Task: estimate the r2SCAN+SOC result for BaCdAg2Zn in F222, #22.
Answer: atomic volume 25.1 Å³/atom

Task: estimate the DFT-PBEsol result for RbF2 in I4/mmm, #139 (+3% uniaxial strain parallel to [100]).
Answer: min. optical phonon freq. at Γ (imag. as negative) 83.82 cm^-1

Q: What does r2SCAN+D3(BJ) give for TaW2S4 in C2/m?
A: The density of states N(E) averaged over approximately EF ± 0.2 eV is 0.348 states/eV per atom.

Task: estimate the PBEsol+D3(BJ) result for Ba2AgCuBi2 in P-6m2, #187.
Answer: heat of formation -0.59 eV per atom

Q: What does DFT-PBEsol give for TeO2 in Fdd2 (remark: doubtful: it relaxed to a cell whose proportions differ from the given one's by over 8%; without LO-TO splitting)?
A: The highest optical phonon frequency at Γ is 702 cm^-1.
Experiment gives TeO2 (P41212) a highest zone-centre phonon of 786 cm⁻¹ (at 85 K, by Raman scattering, on a single crystal).

Task: estimate the DFT-r2SCAN result for GeSe2 in I-42d (-3% biaxial strain in the (110) plane).
Answer: computed energy gap 1.93 eV
Experiment gives unstrained GeSe2 (amorphous) an optical gap of 2.2 eV (optical absorption).

Task: estimate the WC result for L21 TiNi2Ga.
Answer: density of states N(E) averaged over approximately EF ± 0.2 eV 0.840 states/eV per atom and mean Fermi speed 2.753 10⁵ m/s

Q: What does DFT-r2SCAN give for sodium bisulfide in I4/m, #87 (+1.2% isotropic strain within the (001) plane)?
A: The atomic volume is 17.8 Å³/atom.

Task: estimate the DFT-PBEsol result for CoPt5Ni2 in I4/mmm, #139.
Answer: total magnetic moment per atom 0.60 μB/atom

Q: What does r2SCAN+D3(BJ) give for GeSiC2 in P-6m2, #187 (-1% uniaxial strain parallel to [11-20])?
A: The atomic volume is 14.9 Å³/atom.

Task: estimate the DFT-HSE06 result for delafossite CuAlO2 in R-3m (remark: without LO-TO splitting).
Answer: highest optical phonon frequency at Γ 773 cm^-1
As measured, it has a highest zone-centre phonon of 773 cm⁻¹ (delafossite 3R, powder, 300 K, Raman spectroscopy).

Q: What does HSE12 give for Zr2Fe2Al in Immm, #71 (-3% uniaxial strain parallel to [100])?
A: The computed energy gap is 0.00 eV.

Task: estimate the DFT-PBEsol result for Sr2ZnS2F2 in P-4m2, #115.
Answer: static dielectric constant ε0 11.3

Task: estimate the AK13 result for CdAlPS in R3m.
Answer: directional harmonic mean hole mass ⟨1/mh*⟩⁻¹ 0.507 mₑ

Q: What does BLYP give for InAlB2Sb3P in Pmm2, #25 (remark: doubtful: it includes the strain energy of another functional's geometry)?
A: The ΔE_mix vs. Pmm2 InAlB2P4 and Pmm2 InAlB2Sb4 is 29.05 meV atom⁻¹.

Q: What does DFT-HSE06 give for delta′-dititanium nitride?
A: The heat of formation is -1.41 eV per atom.
Experiment gives Ti2N (P42/mnm) a formation enthalpy of -397.4 kJ/mol (handbook value quoted as experimental).

Q: What does DFT-PBEsol give for TiGe3C4 in P3m1, #156?
A: The heat of formation is 0.29 eV per atom.

Q: What does DFT-PBEsol give for Hg2AgInSe4 in I-42m, #121?
A: The bulk modulus B0 is 53 GPa.

Task: estimate the GW (G0W0@HSE06) result for AgGaTe2 in I-42d (-1.5% uniaxial strain along [110]).
Answer: computed smallest valence-to-conduction band gap at the same k-point 1.439 eV
Experimentally, unstrained AgGaTe2 (chalcopyrite, I-42d) has a band gap of 1.32 eV (direct).

Q: What does DFT-PBEsol give for Ag2InAlTe2Se2 in P1, #1?
A: The min. optical phonon freq. at Γ (imag. as negative) is 28.72 cm^-1.

Q: What does PET-MAD-S 1.6+D3(BJ) (machine-learned potential) give for BaSrS2O8 in R-3, #148 (remark: without LO-TO splitting)?
A: The highest optical phonon frequency at Γ is 1153 cm^-1.

Task: estimate the r2SCANh result for zinc-blende cuprous bromide.
Answer: computed energy gap 1.71 eV
Measurements on it find a band gap of 2.94 eV (cubic, 293 K).

Task: estimate the PBEsol+D3(BJ) result for Hg5S4Te in I-4m2, #119.
Answer: computed energy gap 0.00 eV

Task: estimate the DFT-HSE06 result for Nb3W in Pm-3n, #223 (+1.12% [001]/[110] shear strain).
Answer: min. optical phonon freq. at Γ (imag. as negative) 83.82 cm^-1

Task: estimate the optB88-vdW result for Zr6Al2GaC3 in C2/m (-2% biaxial strain in the (001) plane).
Answer: computed energy gap 0.00 eV

Task: estimate the DFT (LDA) result for Ba3Sr2SnS6 in C2, #5 (remark: doubtful: it includes the strain energy of another functional's geometry).
Answer: heat of formation -1.92 eV per atom

Q: What does TM give for strontium tetrasulfide in P2/m, #10?
A: The atomic volume is 24.0 Å³/atom.

Q: What does DFT-HSE06 give for chromium tetraboride in Immm, #71 (-1.6% isotropic strain within the (001) plane)?
A: The density of states N(E) averaged over approximately EF ± 0.2 eV is 0.055 states/eV per atom, the strain energy is 8.461 meV atom⁻¹ and the average of the two in-plane principal stresses (tension taken as positive) is -12.23 GPa.

Q: What does DFT-HSE06 give for ZrNi4Sn in F-43m, #216?
A: The density of states N(E) averaged over approximately EF ± 0.2 eV is 0.740 states/eV per atom.

Task: estimate the DFT-r2SCAN result for In2GaPAs2 in P3m1, #156 (remark: without LO-TO splitting).
Answer: highest optical phonon frequency at Γ 321 cm^-1

Q: What does optB88-vdW give for TiMoSi2C4 in P3m1 (at 4 GPa)?
A: The atomic volume is 11.6 Å³/atom.

Task: estimate the PET-OMat-S (machine-learned potential) result for Al4AsSb3 in P3m1, #156.
Answer: heat of formation -0.20 eV per atom